| compound | space group | case | experiment | functional | remark | result |
|---|---|---|---|---|---|---|
| monoclinic CsRbB2C14 | Cm | B_i (q = 0), periodic cell with 36 atoms | - | revPBE | - | net spin moment of the cell 1 μB; largest spin moment on one atom 0.752 μB |
| wurtzite AlN | P63mc | C substituting for N, 1 in 24 | undoped AlN (wurtzite, P63mc): band gap = 6.28 eV (300 K) | HSE06@PBE | - | calculated widest gap near the Fermi level 3.452 eV; calculated gap between filled and empty levels 1.353 eV; net spin moment of the cell 1 μB; largest spin moment on one atom 0.174 μB |
| hexagonal HfZr | P-6m2 | (11-20) facet, slab thickness = 7.9 Å | - | DFT-PBEsol | - | mean distance to the nearest neighbour 2.992 Å; distance between the film's outermost nuclei 6.085 Å; shortest distance between two atoms 2.972 Å |
| trigonal HgZn2SeTe2 | P3m1 | (11-20) facet, slab thickness = 6.4 Å | - | DFT-PBE | - | ionization potential 5.13 eV |
| orthorhombic Nb3CN2 | Immm | (001) facet, slab thickness = 14.1 Å | - | DFT-PBE | - | density of states within about 0.2 eV of the Fermi level 0.464 states/eV per atom |
| Na3Y3Se2S4 | P-1 | - | - | SevenNet-0 (machine-learned potential) | - | bulk modulus 42 GPa |
| B2 CoTi | - | (110) facet, slab thickness = 8.4 Å | - | DFT-PBE | - | work function 4.08 eV |
| rhombohedral Ga4AlAs5 | R3m | v_As (q = 0) (site 4 of 5), periodic cell with 40 atoms | - | r2SCAN+D3(BJ) | - | largest spin moment on one atom 0.074 μB |
| rhombohedral Zn4SnGeSi2O12 | R3 | - | - | rigid-ion Morse (force field) | - | volume 9.9 Å³/atom |
| InGa2Al3As6 | Pm | Pb substituting for Ga (site 1 of 2), 1 in 4 | - | TPSS | doubtful | net spin moment of the cell 0.001 μB; largest spin moment on one atom 0.000 μB |
| hexagonal WN | P63/mmc | (10-10) facet, slab thickness = 4.9 Å | - | DFT-PBE | - | surface energy 1.11 J/m2 |
| stishovite (SiO2) | P42/mnm | B_Si, site fraction 1/8 | undoped SiO2 (P42/mnm): optical gap = 8.75 eV (single crystal, 290 K, optical absorption threshold) | DFT (LDA) | - | calculated widest gap near the Fermi level 4.935 eV; calculated gap between filled and empty levels 0.000 eV |
| monoclinic LiBiCl4 | C2/m | - | - | hybrid DFT (HSE06) | - | calculated band gap 3.72 eV |
| monoclinic ZnCd3Se2STe | Pm | - | - | DFT (r2SCAN) | - | energy of mixing from Cd4Se2STe and Zn4Se2STe in the Pmm2 structure 7.280 meV/atom |
| orthorhombic FeNiB | Ima2 | - | - | MACE-MPA-0 (machine-learned potential) | without LO-TO splitting | highest zone-center phonon 486 cm-1 |
| SrI2 | Pnma | - | - | HSE06@PBE | - | calculated smallest direct gap 4.714 eV |
| tetragonal HfNbC2 | P4/mmm | - | - | DFT (LDA) | - | density of states within about 0.2 eV of the Fermi level 0.306 states/eV per atom; mean Fermi velocity 6.930 10⁵ m/s |
| monoclinic Ga7PAs4Sb2 | Cm | - | - | DFT (r2SCAN) | - | calculated gap between filled and empty levels 0.018 eV |
| trigonal NaCrS2 | P-3m1 | (11-20) facet, slab thickness = 5.3 Å | - | DFT (LDA) | - | magnetic moment 0.46 μB/atom |
| orthorhombic HfSnO4 | Cmmm | (100) facet, slab thickness = 10.3 Å | - | DFT-PBE | - | mean distance to the nearest neighbour 2.033 Å; distance between the film's outermost nuclei 9.380 Å; shortest distance between two atoms 1.969 Å |
| orthorhombic HfPtSi | Pnma | (010) facet, slab thickness = 5.8 Å | - | DFT-PBE | doubtful: it includes the strain energy of another functional's geometry | surface energy 2.29 J/m2 |
| tetragonal Zn2SiO4 | I-42d | (110) facet, slab thickness = 5.0 Å | - | DFT-PBEsol | - | electron affinity 4.87 eV |
| triclinic SnSiGeO6 | P1 | - | - | MACE-MPA-0 (machine-learned potential) | - | shear modulus (Hill average) 21.52 GPa; Young's modulus (Hill average) 52.04 GPa; highest zone-centre vibration of the computed cell 939.1 cm⁻¹; Poisson's ratio (Hill average) 0.209; longitudinal speed of sound in a polycrystal 3.918 km/s; transverse speed of sound in a polycrystal 2.376 km/s |
| cubic Cs2NbSbO6 | Fm-3m | - | - | DFT (LDA) | - | shear modulus (Hill average) 122.0 GPa; Young's modulus (Hill average) 297.4 GPa; Poisson's ratio (Hill average) 0.218; longitudinal speed of sound in a polycrystal 6.871 km/s; transverse speed of sound in a polycrystal 4.124 km/s; elastic Debye temperature 572.7 K |
| rhombohedral AlBN2 | R3m | (11-20) facet, slab thickness = 4.3 Å | - | DFT-PBEsol | - | surface energy 1.77 J/m2 |
| rhombohedral Ga2AsBi | R3m | - | - | DFT-PBEsol | - | density of states within about 0.2 eV of the Fermi level 0.107 states/eV per atom |
| Zn2SeTe | P-4m2 | - | ZnSe0.5Te0.5 (alloy, F-43m): band gap = 2.3 eV | DFT-PBEsol | - | calculated band gap 0.91 eV |
| tetragonal Sr2ZrTiO6 | I4/m | (100) facet, slab thickness = 5.7 Å | - | DFT-PBEsol | - | ionization potential 5.06 eV |
| In4Al4S3Se5 | Pm | - | - | r2SCAN+rVV10 | - | volume 26.1 Å³/atom |
| SnSi5 | P-3m1 | - | - | DFT-PBEsol | - | density of states within about 0.4 eV of the Fermi level 0.107 states/eV per atom |
| tetragonal In4Sb2AsP | P-42m | - | - | DFT-PBE | doubtful | shear modulus (Hill average) 19.51 GPa; Young's modulus (Hill average) 51.13 GPa; Poisson's ratio (Hill average) 0.310; Vickers hardness (empirical estimate) 2.946 GPa; longitudinal speed of sound in a polycrystal 3.667 km/s; transverse speed of sound in a polycrystal 1.923 km/s |
| cubic La4BiSb3 | Pm-3m | Bi_Sb (q = 0), 32-atom simulation cell, with respect to the elemental phases | - | rSCAN | doubtful: it includes the strain energy of another functional's geometry | formation energy 0.46 eV |